Simulation summary

r2SCAN+rVV10 predicts that the (010) face of Cr$_{5}$V (Cmmm) (12.0-Å-thick slab) has a WF of 4.9 eV.

BLYP gives the (10$\bar{1}$0) face of La$_{2}$CaTe$_{3}$ (P$\bar{3}$m1) (15.5-Å-thick slab) a density of states N(E) averaged over approximately E$_{F}$ ± 0.2 eV of 0.726 states/eV per atom.

HSE06 predicts that a substitutional Li impurity at the Ti site (LiTi) (7-fold site) in Ti$_{5}$Te$_{4}$ (I4/m) (substitution level 1/15) has a density of states N(E) averaged over approximately E$_{F}$ ± 0.4 eV of 0.569 states/eV per atom.

BEEF-vdW predicts that ZnAgZr$_{4}$ (P4/mmm) (remark: doubtful: it includes the strain energy of another functional's geometry) has a formation enthalpy of -0.1 eV/atom.

B1WC gives Zn$_{3}$MgSe$_{2}$S$_{2}$ (Cmm2) a calculated bandgap energy of 2.8 eV.

PET-MAD-S 1.6 (machine-learned potential) predicts that AlRhRuSi (F$\bar{4}$3m) has a compression modulus of 210 GPa.

r2SCAN+D3(BJ) gives the (110) surface of SrCuGe (I41md) (7.6 Å film) a surface energy γ of 1.1 J m-2.

r2SCAN predicts that the (100) face of InPd$_{2}$Np$_{2}$ (P4/mbm) (3.8-Å-thick slab) (remark: not the ground state) has a spin polarization around the Fermi energy of 38.08 % and a largest single-site spin moment (m$_{max}$) of 4.110 μ_B.

GW (G0W0 from r2SCAN) gives Zn$_{3}$MgS$_{2}$Te$_{2}$ (Pm) a calculated bandgap energy of 2.0 eV.

r2SCAN gives the (110) face of AlNiIrZr (F$\bar{4}$3m) (4.4-Å-thick slab) a surface energy γ of 1.7 J m-2.

PBEsol gives the (11$\bar{2}$0) face of wurtzite MnTe (P6$_{3}$mc) (6.6-Å-thick slab) (remark: not the ground state; doubtful) a density of states N(E) averaged over approximately E$_{F}$ ± 0.2 eV of 0.419 states/eV per atom and a spin polarization around the Fermi energy of -57.80 %.

PBEsol predicts that the (100) face of NiCo$_{3}$Mn$_{4}$ (I4/mmm) (4.0-Å-thick slab) has a magnetization M of 2.0 μB per atom.

r2SCAN predicts that a substitutional Sb impurity at the Te site (SbTe) (site 2 of 5) in Mo$_{3}$WSe$_{3}$Te$_{5}$ (P1) (substitution level 1/10) (remark: doubtful: it includes the strain energy of another functional's geometry) has an energy of substitution of 1.2 eV.

MACE-MPA-0 (machine-learned potential) predicts that YSi$_{2}$TaO$_{8}$ (I$\bar{4}$m2) has a formation enthalpy of -3.1 eV/atom.

r2SCAN gives a film with its surfaces parallel to the (100) planes of CuAg$_{2}$Mg (~10 Å thick ({110} of the parent tetragonal lattice), outermost Ag replaced by Cd) a density of states N(E) averaged over approximately E$_{F}$ ± 0.2 eV of 0.323 states/eV per atom.

r2SCAN gives ZnMg$_{4}$Sr (Pmma) a density of states N(E) averaged over approximately E$_{F}$ ± 0.4 eV of 0.445 states/eV per atom.

PBEsol gives neutral antisite In on the Cu sublattice (InCu) (site 2 of 4) in In$_{3}$Cu$_{8}$Hf (P1) (36-atom supercell, referenced to the pure elements) an E$_{f}$ of 1.3 eV.

BLYP gives a neutral Li vacancy (VLi) (12-fold site) in Li$_{10}$N$_{3}$Br (P$\bar{6}$m2) (28-site supercell) a total spin moment per cell of 1.001 μ_B and a largest single-site spin moment (m$_{max}$) of 0.301 μ_B.

PBEsol gives cubic TiSrO$_{3}$ (Pm$\bar{3}$m) a mean clamped-ion dielectric constant of 6.356, an isotropically averaged refractive index n(λ → ∞) of 2.521 and a birefringence Δn (n$_{e}$ − n$_{o}$) of 0.000. Experiment gives it an electronic permittivity of 6.1 (from refractive index squared) and a refractive index of 2.38 (cubic, at 656.3 nm). Experiment gives TiSrO3 (phase not stated) a size of the birefringence of 0.0024 (single crystal, fully 18O-substituted, approximate low-temperature maximum, under 1.40 kV/cm along [110], rotating analyzer).

LDA predicts that the (100) face of CoAg$_{2}$Ba$_{2}$O$_{2}$Se$_{2}$ (I4/mmm) (4.0-Å-thick slab) has a density of states N(E) averaged over approximately E$_{F}$ ± 0.2 eV of 0.539 states/eV per atom, a spin polarization around the Fermi energy of -76.78 % and a largest single-site spin moment (m$_{max}$) of 2.281 μ_B.

HSE06 gives I substituting for Se in NpSbSe (P4/nmm) (1 in 8) a total spin moment per cell of 31.53 μ_B and a largest single-site spin moment (m$_{max}$) of 3.752 μ_B.

r2SCAN predicts that Pt$_{2}$IrCo$_{3}$Ti$_{2}$ (C2/m) (remark: doubtful) has a magnetization M of 0.4 μB per atom.

LDA predicts that rock-salt ZnSe has a volume of 18 Å³ per atom. Experiment gives ZnSe (F-43m) a volume of 22.55 Å³/atom (diffraction).

r2SCAN gives CuAl2-type FeGe$_{2}$ a density of states N(E) averaged over approximately E$_{F}$ ± 0.2 eV of 0.392 states/eV per atom, a spin polarization around the Fermi energy of -9.73 % and a largest single-site spin moment (m$_{max}$) of 2.009 μ_B. Experiment gives FeGe2 (I4/mcm) an ordered moment of 1 μB (for Fe, 4.2 K, approximate).